| Crystal | Symmetry | System | Theory | Remark | Result | measured |
|---|---|---|---|---|---|---|
| O4TiW | #119 | - | MS2 | - | mean density of states in a window of roughly ±0.2 eV centred on EF 0.301 states/eV per atom | - |
| CoSe | #225 | under 3 GPa | SevenNet-0 (machine-learned potential) | - | V/N 15.2 Å^3/atom | CoSe (P63/mmc) at ambient pressure: volume = 15.12 Å³/atom (diffraction) |
| AsBa4BiO12Sb2 | #139 | +2% uniaxial strain parallel to [001] | PBEsol+D3 | - | mean density of states in a window of roughly ±0.4 eV centred on EF 0.071 states/eV per atom | - |
| Li2NPPb | #123 | - | GGA-PBE | without LO-TO splitting | maximum zone-center phonon frequency (no LO-TO splitting) 583 cm^-1 | - |
| Au2Cu | #164 | biaxially strained by +1.5% in the (0001) plane | EAM (force field) | - | V/N 15.1 Å^3/atom | - |
| CsSrF3 | Pm-3m | - | GGA-PBEsol | doubtful | V/N 21.3 Å^3/atom | - |
| O3SrTi | #160 | - | GW (G₀W₀@PBE) | - | calculated smallest direct gap 3.858 eV | O3SrTi (perovskite, Pm-3m): smallest direct gap = 3.75 eV (ellipsometry) |
| ordered Al1.5In0.5O3 | #146 | - | GGA-PBE | - | enthalpy of formation -2.60 eV/atom | - |
| ordered Ta0.5Nb0.5P | #44 | biaxially strained by +1% in the (010) plane | LDA | - | unit-cell parameter a 3.327 Å; b lattice parameter 3.279 Å; unit-cell parameter c 11.36 Å; ρ 8.998 g/cm^3; mean nearest-neighbour distance 2.515 Å; shortest bond length from Nb to its first coordination sphere 2.519 Å | - |
| AgAl | #59 | +2.4% equibiaxial strain in (010), other strain components zero | PET-MAD-S 1.6 (machine-learned potential) | - | lowest optical-branch frequency at the BZ center (negative for an imaginary mode) 84.90 cm^-1 | - |
| tetragonal BaO3Ti | #99 | +0.5% uniaxial strain parallel to [001] | vdW-DF-cx | - | V/N 12.9 Å^3/atom | unstrained BaO3Ti (P4mm): volume = 12.81 Å³/atom (298 K, diffraction) |
| AuCdMgY | #216 | using the MgYAuIn cell parameters | GGA-PBE | - | mean density of states in a window of roughly ±0.2 eV centred on EF 0.527 states/eV per atom; mean Fermi velocity ⟨vF⟩ 6.344 10⁵ m/s | - |
| Ba2NbO6Pb | #123 | - | GGA-PBEsol | - | mean density of states in a window of roughly ±0.2 eV centred on EF 0.061 states/eV per atom | - |
| ordered Cd0.5Zn0.5Br2 | - | two-dimensional crystal | PBE+U | - | E_vac − E_VBM 7.01 eV | - |
| CGeNbSi | #156 | - | GGA-PBEsol | - | ρ 5.294 g/cm^3; mean nearest-neighbour distance 2.080 Å; unit-cell parameter a 3.667 Å; unit-cell parameter c 5.538 Å; mean Nb-site bond distance (CN = 3) 2.123 Å | - |
| FeB-type TiSi | Pnma | +3% uniaxial strain along [001] | r²SCAN | - | lowest optical-branch frequency at the BZ center (negative for an imaginary mode) 164.8 cm^-1 | - |
| As4Fe4KNa | #65 | ferromagnetic | GGA-PBEsol | - | calculated E_gap 0.00 eV | - |
| Mn6SiSnC2 | P4/mmm | +1.2% biaxial strain in the (001) plane | GGA-PBEsol | - | V/N 11.0 Å^3/atom | - |
| Hg2La | #191 | using the LaGa2 cell parameters | LDA | - | lowest optical-branch frequency at the BZ center (negative for an imaginary mode) -88.73 cm^-1 | - |
| KNaO | #216 | under 5 GPa | r²SCAN | - | V/N 16.4 Å^3/atom | - |
| ordered ZnS0.75Te0.25 | #156 | - | MACE-MPA-0 (machine-learned potential) | - | V/N 22.3 Å^3/atom | - |
| Br3Cl3K2Ru | #160 | - | GGA-PBE | - | unit-cell parameter a 7.269 Å; unit-cell parameter c 17.65 Å; ρ 3.240 g/cm^3; mean nearest-neighbour distance 2.674 Å; shortest bond length from K to its first coordination sphere 3.571 Å; largest K–ligand distance in the first coordination shell 3.665 Å | - |
| CuRb5Se3 | #189 | - | PET-MAD-S 1.6 (machine-learned potential) | - | enthalpy of formation -1.01 eV/atom | - |
| ordered Zr0.5Ti0.5O2 | #11 | under 6 GPa | GLLB-SC | doubtful: the cell's symmetry or starting geometry may have kept it from a lower structure | reciprocal of the direction-averaged inverse hole effective mass 2.377 m_e | - |
| BGaP2 | #160 | - | PBE+D3 | without LO-TO splitting | maximum zone-center phonon frequency (no LO-TO splitting) 726 cm^-1 | - |
| GeIn | #221 | using the PdIn cell parameters | GGA-PBEsol | - | mean nearest-neighbour distance 2.812 Å; mean Ge-site bond distance (CN = 8) 2.812 Å | - |
| hcp Zr | - | - | GGA-PBEsol | - | unit-cell parameter a 3.185 Å; unit-cell parameter c 5.119 Å; ρ 6.737 g/cm^3; mean nearest-neighbour distance 3.152 Å; shortest bond length from Zr to its first coordination sphere 3.152 Å; largest Zr–ligand distance in the first coordination shell 3.185 Å | a = 3.231 Å (α, hP2), density = 6.49 g/cm³ (hcp, 298 K) |
| RbBe2BO3F2 | R32 | - | GGA-PBE | - | calculated smallest direct gap 5.948 eV | optical gap = 8.18 eV (UV absorption edge) |
| CuO4Zn3 | #38 | - | MACE-MPA-0 (machine-learned potential) | - | bulk modulus B0 119 GPa | - |
| L12 Cu3Ag | Pm-3m | - | AM05 | - | enthalpy of formation 0.09 eV/atom | - |
| ordered TiCl1.5I1.5 | #6 | - | RPBE | - | maximum spin magnetic moment on a single atom 0.000 μ_B | - |
| HgZnSeTe | R3m | - | HSE03 | - | calculated E_gap 0.34 eV | - |